DFT results

Crystal	Space group	System	experiment	Method	Remark	Highest-frequency Γ mode without LO–TO splitting [cm⁻¹]
Fe2Ga3Ru	#123	-	-	SevenNet-l3i5 (machine-learned potential)	without LO-TO splitting	257
BeHgMgTe3	#44	-	-	GAM	without LO-TO splitting	407
Cl4Fr2Ge	#139	-	-	DFT (PBEsol)	without LO-TO splitting	185
MgTiF6	C2/m	-	-	DFT (r2SCAN)	without LO-TO splitting	681
MoNbPtRu	#40	-	-	SevenNet-0 (machine-learned potential)	without LO-TO splitting	287
AlAuCa	#189	-	-	DFT (PBEsol)	without LO-TO splitting	287
Al4Bi2InP3	#160	-	-	DFT (r2SCAN)	without LO-TO splitting	442
ordered BeTe0.75Se0.25	#38	+1% (010) biaxial strain	-	hybrid DFT (HSE06)	without LO-TO splitting	527
Pt2YZn	#123	-	-	hybrid DFT (HSE06)	without LO-TO splitting	208
AgAuIn2Zr8	#12	+1% (001) biaxial strain	-	PET-MAD-S 1.6 (machine-learned potential)	doubtful: it relaxed to a cell whose proportions differ from the given one's by over 8%; without LO-TO splitting	200
PoSe4Te	#10	-	-	DFT-LDA	without LO-TO splitting	210
KS2Y	#166	-	-	WC	without LO-TO splitting	273
VMnIn2	F-43m	-	-	hybrid DFT (HSE06)	without LO-TO splitting	155
As3SbSn2Zn2	#5	-	-	PET-MAD-S 1.6 (machine-learned potential)	without LO-TO splitting	234
Ag2KO3PS	#8	lattice fixed to that of KNa2PO3S	-	DFT (PBEsol)	without LO-TO splitting	1020
VS2	R-3m	+1.6% biaxial strain in the (0001) plane, other dimensions held	unstrained VS2 (P-3m1): highest zone-centre phonon 390 cm⁻¹ (powder, 5 K, far-infrared absorption in a CsI pellet)	rVV10	without LO-TO splitting	390
LiNaO4SiSr	#82	-1% (001) biaxial strain	-	DFT (PBEsol)	without LO-TO splitting	859
Ag5Cu4	I4/mmm	-	-	MACE-MPA-0 (machine-learned potential)	without LO-TO splitting	166
AuLuS3Sr	#63	-	-	DFT (PBEsol)	without LO-TO splitting	313
AgLiO4Sr2	#123	uniaxial [001] strain of +3%	-	rVV10	without LO-TO splitting	550
FOSc	#216	-	-	DFT (r2SCAN)	without LO-TO splitting	479
Zr4RhCu	Cmmm	on the lattice of Ti4RhCu	-	hybrid DFT (HSE06)	without LO-TO splitting	323
AsIn	#87	-	AsIn (zincblende, F-43m): highest zone-centre phonon 217.4 cm⁻¹ (300 K, polarized micro-Raman)	DFT (r2SCAN)	without LO-TO splitting	150
B4N3P	#6	-	-	PET-OMat-S (machine-learned potential)	without LO-TO splitting	1077